Computed values

| formula | symmetry | theory | volume per atom [Å³/atom] | experiment |
|---|---|---|---|---|
| lanthanum copper phosphide (La2Cu6P3) | P-62m, no. 189 | r2SCAN | 16.4 | - |
| TiPt2Zn2 | C2/m | PBEsol | 14.4 | - |
| potassium thallium gold telluride (KTlAu2Te2) | P-3m1, no. 164 | r2SCAN+SOC | 30.6 | - |
| Co2Pt2Ni3 | C2/m | MACE-MPA-0 (machine-learned potential) | 12.7 | - |
| Sc2In2S | R-3m | r2SCAN+SOC | 22.6 | - |
| TaWMo4Al2 intermetallic | R-3m, no. 166 | EAM (force field) | 16.5 | - |
| ordered Si0.5Ge0.5N2 | P21/c, no. 14 | PET-OMat-S (machine-learned potential) | 8.1 | - |
| calcium zirconium vanadium oxide (CaZrV2O8) | I-4m2, no. 119 | BEEF-vdW | 13.1 | - |
| CoPd4Ni3 intermetallic | P3m1, no. 156 | EAM (force field) | 13.2 | - |
| calcium magnesium copper selenide (Ca3MgCuSe5) | Imm2, no. 44 | r2SCAN | 23.4 | - |
| cesium lead bromide (CsPbBr3) | P4/mbm, no. 127 | MACE-MPA-0 (machine-learned potential) | 42.3 | CsPbBr3 (Pnma): volume = 39.66 Å³/atom (293 K, diffraction) |
| FeCo3Pt intermetallic | P21/m, no. 11 | r2SCAN | 12.1 | - |